Simulation summary

Ca₃Se₂Te (P3̄m1) (at a pressure of 1 GPa) was studied in WC, where its calculated direct band gap equals 2.292 eV.
Within HSE06, rhombohedral BaBiO3 (R-3) (+1.6% uniaxial strain along [0001], other dimensions held) is found to have a calculated direct band gap of 2.068 eV, a ΔE vs. the undeformed cell of 2.269 meV per atom and a σ_uniaxial (tensile > 0) of 2.708 GPa.
Within GW (G₀W₀@r2SCAN), Ga4Al2Sb3As3 (P-4m2) is found to have a calculated direct band gap of 1.079 eV.
ZrSi₃C₄ (R3m) was studied in GFN1-xTB (tight binding), where its calculated direct band gap equals 1.173 eV.
ordered MgSiP₁.₅As₀.₅ (C2) was studied in DD-r2SCANH, where its calculated direct band gap equals 2.160 eV.
Within N12-SX, Zr₂PtNiGe₂ (P4̄m2) (in the Ti₂PtNiGe₂ lattice) is found to have a calculated direct band gap of 1.206 eV.
Within HSE06, zircon-type YVO₄ (at a pressure of 1.5 GPa) is found to have a calculated direct band gap of 4.463 eV. In experiments on YVO4 (I41/amd) at ambient pressure, the optical gap is 4.0 eV (approximate absorption edge).
Ga₂BiSbO₈ (Cmmm) was studied in r2SCAN+D4, where its calculated direct band gap equals 0.651 eV.
Within GW (G₀W₀@HSE06), HgSc₂Se₂Te₂ (C2) (in the HgGa₂Se₂Te₂ lattice) is found to have a calculated direct band gap of 2.604 eV.
K2S2O5 (P21/m) (-1.5% biaxial strain in the (001) plane) was studied in optB88-vdW, where its calculated direct band gap equals 3.598 eV.
Within HISS+SOC, ordered InTe₀.₅Se₀.₅ (Cm) (uniaxial [010] strain of +3%, laterally clamped) is found to have a calculated direct band gap of 1.567 eV.
Within HSE03, scheelite-type ScVO₄ (I4₁/a) is found to have a calculated direct band gap of 3.646 eV. Experiment gives ScVO4 (I41/amd) an optical gap of 3.49 eV (77 K, lowest band of the luminescence excitation spectrum).
Within TASK, Sr₃Lu₂Ag₂O₅Se₂ (I4/mmm) is found to have a calculated direct band gap of 2.324 eV.
MgY₂SnN₄ (I4̄2m) was studied in evGW0@r2SCAN, where its calculated direct band gap equals 2.933 eV.
Rb₂YScSe₄ (P2/m) ([001] axis strained uniaxially by +1.2%) was studied in MS2, where its calculated direct band gap equals 1.976 eV.
Within HISS, GeZr₂S₃Se₃ (P3m1) (-0.75% equibiaxial strain in (101̄0)) is found to have a calculated direct band gap of 1.659 eV.
ordered Sc₀.₈Ga₀.₂N (Immm) was studied in HSE06, where its calculated direct band gap equals 1.894 eV.
ordered Hf₀.₅Zr₀.₅O₂ (Pmmn) was studied in HSEsol, where its calculated direct band gap equals 5.814 eV.
Within r2SCAN+D3(BJ), Sr₂BiCl (R3̄m) is found to have a calculated direct band gap of 0.976 eV.
Within PBEsol, BiSb₃O₈ (C2) (+3% equibiaxial strain in (001)) is found to have a calculated direct band gap of 2.338 eV.
ordered In₀.₆Al₀.₄P₀.₈Sb₀.₂ (Imm2) was studied in HSE06, where its calculated direct band gap equals 1.324 eV.
rhombohedral LaAlO3 (R-3c) (+2.4% uniaxial strain along [1-100], other dimensions held) was studied in r2SCAN50+SOC, where its calculated direct band gap equals 8.388 eV. In the lab, unstrained LaAlO3 (perovskite, R-3c) shows a band gap of 5.6 eV.
TlSnBr3 (R-3) (on the lattice of TlSnCl3) was studied in HSE06, where its calculated direct band gap equals 3.271 eV.
Within HISS, wurtzite ZnO (P6₃mc) (uniaxial [112̄0] strain of +2%, laterally clamped) is found to have a calculated direct band gap of 3.412 eV, a ΔE vs. the undeformed cell of 3.322 meV per atom and a σ_uniaxial (tensile > 0) of 4.511 GPa. As measured, unstrained ZnO (wurtzite, P63mc) has a band gap of 3.2 eV.